Calculated properties

With HSE06, we obtain for rhombohedral CaMg3Te4 (R-3m) a calculated least direct gap of 2.79 eV.
With HSE06, we obtain for triclinic NaLiCaMo6Se8 (P1) a calculated least direct gap of 1.89 eV and a calculated band gap with spin-orbit coupling of 1.77 eV.
With HSE06, we obtain for rhombohedral CsDySeS (R3m) (remark: 4f levels left out) a calculated least direct gap of 3.43 eV and a calculated band gap with spin-orbit coupling of 2.54 eV.
Calculations on monoclinic Tl3InTiGeO10 (Pm) with HSE06 yield a calculated least direct gap of 1.99 eV, a calculated band gap with spin-orbit coupling of 1.85 eV, a density of 8.56 g/cm³ and an energy above competing phases of 24 meV/atom.
With HSE06, we obtain for monoclinic Cd2Al6Te11 (C2) a calculated least direct gap of 2.46 eV and a calculated band gap with spin-orbit coupling of 2.17 eV.
Calculations on monoclinic TaSbO5 (C2) with HSE06 yield a calculated least direct gap of 4.35 eV, a density of 7.73 g/cm³ and an energy above competing phases of -8 meV/atom.
Calculations on monoclinic LuMoN3 (C2/c) with HSE06 yield a calculated least direct gap of 2.90 eV and a calculated band gap with spin-orbit coupling of 2.71 eV.
Calculations on MoB6O12 (R-3) with HSE06 yield a calculated least direct gap of 4.33 eV and a calculated band gap with spin-orbit coupling of 4.16 eV.
Calculations on monoclinic GaAl(BO3)2 (P2/c) with HSE06 yield a calculated least direct gap of 7.05 eV and a calculated band gap with spin-orbit coupling of 7.04 eV.
With HSE06, we obtain for rhombohedral Na2Ba3Ca5B6N12 (R-3m) a calculated least direct gap of 3.10 eV, a calculated band gap with spin-orbit coupling of 3.10 eV, a density of 3.41 g/cm³ and an energy above competing phases of 22 meV/atom.
With HSE06, we obtain for orthorhombic Sr2Ca3Cr2O7 (Immm) a calculated least direct gap of 2.64 eV.
Calculations on cubic ordered Sr0.25Ca0.75O (Pm-3m) with HSEsol yield a calculated least direct gap of 4.88 eV, a density of 3.94 g/cm³ and an energy above competing phases of 43 meV/atom.
With HSE06, we obtain for tetragonal PbSn3O8 (P-421m) a calculated least direct gap of 1.87 eV and a calculated band gap with spin-orbit coupling of 1.89 eV.
With HSE06, we obtain for orthorhombic Gd2TiO5 a calculated least direct gap of 5.32 eV, a density of 6.61 g/cm³ and an energy above competing phases of -42 meV/atom.
Calculations on tetragonal Tl2Zn5Te6 (P-4m2) with HSE06 yield a calculated least direct gap of 1.40 eV.
Calculations on cubic Ba2ScPaO6 (Fm-3m) with HSE06 yield a calculated least direct gap of 5.45 eV.
With HSE06, we obtain for tetragonal GdVO4 (gadolinium orthovanadate) (I41/amd) a calculated least direct gap of 4.52 eV.
Calculations on trigonal Ga8RhO12F3 (P-3) with HSE06 yield a calculated least direct gap of 3.45 eV and a calculated band gap with spin-orbit coupling of 3.36 eV.
With HSE06, we obtain for cubic ordered Ge0.25Si0.75C (P-43m) a calculated least direct gap of 2.43 eV and a calculated band gap with spin-orbit coupling of 2.41 eV.
Calculations on SrNdGaO4 (Cmcm) with HSE06 (remark: 4f levels left out) yield a calculated least direct gap of 4.86 eV.
With HSE06, we obtain for rhombohedral SrPbYTaO6 (R3) a calculated least direct gap of 4.87 eV and a calculated band gap with spin-orbit coupling of 4.46 eV.
With r²SCAN+U, we obtain for hexagonal Cu3HfTa3O11 (P63/m) a calculated least direct gap of 2.25 eV.
With HSE06, we obtain for tetragonal Ge2Si (P42/ncm) a calculated least direct gap of 2.05 eV and a calculated band gap with spin-orbit coupling of 1.26 eV.
With HSE06, we obtain for orthorhombic ScInTiO5 (Pnma) a calculated least direct gap of 4.55 eV, a calculated band gap with spin-orbit coupling of 4.55 eV, a density of 5.17 g/cm³ and an energy above competing phases of 40 meV/atom.
With r2SCAN, we obtain for trigonal Li2Ti2Ge2O9 (P-3c1) a calculated least direct gap of 3.13 eV.
Calculations on trigonal Al3IrTe6 (P-31c) with r²SCAN+rVV10 yield a calculated least direct gap of 1.21 eV.
Calculations on rhombohedral Bi2Sn3Se6 (R-3m) with r²SCAN+rVV10 yield a calculated least direct gap of 0.36 eV.
With HSE06, we obtain for rhombohedral Mg2Sc7InTiTe14Se2 (R3m) a calculated least direct gap of 0.50 eV.
With HSE06, we obtain for orthorhombic TbAgSe2 (Pnma) (remark: 4f levels left out) a calculated least direct gap of 2.68 eV and a calculated band gap with spin-orbit coupling of 2.56 eV.
Calculations on Pb3TiO6 (R3) with HSE06 yield a calculated least direct gap of 2.91 eV, a calculated band gap with spin-orbit coupling of 2.86 eV, a density of 6.66 g/cm³ and an energy above competing phases of 62 meV/atom.
Calculations on orthorhombic SiB3 (triboron silicide) (Imma) with HSE06 yield a calculated least direct gap of 2.22 eV. Experimentally, it has a band gap of 2.0 eV (diffuse reflectance).
Calculations on LiCuCdSiSe2S2 (C2) with HSE06 yield a calculated least direct gap of 2.76 eV and a calculated band gap with spin-orbit coupling of 2.74 eV.